First-principles data

[PET-OMat-S (machine-learned potential)] VFe4 in Fmmm: cell volume per atom = 11.6 A^3/atom
[PBE] wolframite nickel(II) tungstate, ferromagnetic (100) planes stacked antiferromagnetically: cell volume per atom = 10.9 A^3/atom [measured: NiWO4 (P2/c): volume = 10.65 Å³/atom (diffraction)]
[PET-OMAD-S (machine-learned potential)] Ge3Si5 in C2/c: cell volume per atom = 20.9 A^3/atom
[PET-OMat-S (machine-learned potential)] LiZrS2 in R3m: cell volume per atom = 18.2 A^3/atom
[EAM (force field)] Mo5Ag2 in Fmmm, ε_biax = -1.5% in the (001) plane: cell volume per atom = 16.0 A^3/atom
[CHGNet 0.3.0 (machine-learned potential)] rocksalt lead(II) telluride in Fm-3m: cell volume per atom = 35.5 A^3/atom [measured: volume = 33.36 Å³/atom (120 K, diffraction)]
[PBEsol] RbGeI3 (rubidium germanium iodide) in P21/m: cell volume per atom = 40.3 A^3/atom [measured: RbGeI3 (Pm-3m): volume = 43.07 Å³/atom (diffraction)]
[EAM (force field)] PdAu in I4/mmm: cell volume per atom = 15.8 A^3/atom